Simulation summary

* YbRh2Si2 in I4/mmm, Pd substituting for Rh, 1 in 10: r2SCAN (remark: doubtful) lattice constant c 9.984 Å
* CsYIn2Br6 in R3, sulfur replacing bromine (site 1 of 2), 1 in every 18 substituted: PBEsol lattice constant c 21.31 Å, mean distance from the doped site to its nearest neighbour 2.541 Å, change in volume per atom -5.403 %
* CeH2P2O6 in P-3m1: r2SCAN+D3(BJ) (remark: doubtful) lattice constant c 5.260 Å, mean spacing of the layers 5.260 Å [lab value: a = 5.686, c = 5.61 Å (293 K, diffraction)]
* LaAu3 in P6_3/mmc: r2SCAN (remark: doubtful) lattice constant c 4.687 Å
* Hf5Te4 in I4/m, lanthanum replacing hafnium (13-fold site), with 20% lanthanum: r2SCAN lattice constant c 3.958 Å, mean distance from the doped site to its 13 nearest neighbours 3.544 Å, change in volume per atom 12.31 %
* Hf3AuCu2Zn3 in P31m: r2SCAN (remark: doubtful) lattice constant c 3.521 Å
* InGaS3 in P61, Ir substituting for In, 1 in 6: HSE06 lattice constant c 17.97 Å, mean distance from the doped site to its 5 nearest neighbours 2.341 Å, change in volume per atom -1.279 %
* Ruddlesden-Popper Ba2SnO4, selenium replacing oxygen (next to 2 Sn), 1 in every 20 substituted: HSE06 lattice constant c 13.23 Å, mean distance from the doped site to its 2 nearest neighbours 2.498 Å, change in volume per atom 5.847 %
* TlHgInCl6 in P312: r2SCAN (remark: doubtful: two programs disagree under PBEsol) lattice constant c 6.943 Å
* Ca3Sb2S4Te2 in R-3m, As substituting for S (next to 3 Ca and 3 Sb), 1 in 16: r2SCAN+D3(BJ) (remark: doubtful) lattice constant c 60.05 Å
* tetragonal KNbO3: r2SCAN (remark: doubtful) lattice constant c 4.102 Å [lab value: a = 3.997, c = 4.063 Å (tetragonal)]
* beta-GaS in P6_3/mmc, iodine replacing sulfur, 1 in every 16 substituted: r2SCAN+D3(BJ) (remark: doubtful) lattice constant c 15.71 Å
* chalcopyrite AgGaS2 in I-42d, germanium replacing sulfur, 1 in every 16 substituted: r2SCAN (remark: doubtful: two programs disagree under PBEsol) lattice constant c 10.51 Å
* NaCa2NTe in C2/m: HSE06 lattice constant c 4.775 Å, density 3.650 g/cm³, mean distance to the nearest neighbour 2.600 Å, mean distance from Na to its 2 nearest neighbours 2.387 Å
* Ti3GaO6 in R3: r2SCAN (remark: doubtful: two programs disagree under PBEsol) lattice constant c 13.98 Å
* KInCl3 in R-3, Pb substituting for In (site 2 of 2), 25% Pb: r2SCAN (remark: doubtful) lattice constant c 17.84 Å
* rhombohedral silver fulminate (AgNCO), copper replacing silver, 1 in every 6 substituted: r2SCAN lattice constant c 5.647 Å, mean distance from the doped site to its 2 nearest neighbours 1.904 Å, change in volume per atom -4.059 %
* Ru2Ni3PtAl6 in P4/mmm, silver replacing ruthenium, 1 in every 8 substituted: r2SCAN (remark: doubtful: two programs disagree under PBEsol) lattice constant c 17.13 Å
* Ti4O5 in I4/m, Cd substituting for Ti, 25% Cd: r2SCAN lattice constant c 4.019 Å, mean distance from the doped site to its 6 nearest neighbours 2.264 Å, change in volume per atom 14.69 %
* HfAl3 in Fmmm: r2SCAN lattice constant c 8.845 Å, density 6.340 g/cm³, mean distance to the nearest neighbour 2.770 Å, mean distance from Al to its 12 nearest neighbours 2.894 Å [lab value: HfAl3 (I4/mmm): density 6.31 g/cm³ (X-ray)]
* TlHCl2 in P2_1/m: r2SCAN+rVV10 (remark: doubtful) lattice constant c 9.356 Å, mean spacing of the layers 9.258 Å
* HfTaB4 in P6/mmm, vanadium replacing hafnium, 1 in every 4 substituted: r2SCAN (remark: doubtful) lattice constant c 6.747 Å, change in volume per atom -1.865 %
* K3Nb2BiO9 in P-3m1, chlorine replacing oxygen (next to 2 Nb), 1 in every 18 substituted: r2SCAN lattice constant c 7.199 Å, mean distance from the doped site to its 2 nearest neighbours 2.575 Å, change in volume per atom 6.965 %
* Ta2Nb6AsP7 in Amm2: r2SCAN (remark: doubtful: the k-mesh, or the interpolation on it, may be too coarse) lattice constant c 23.04 Å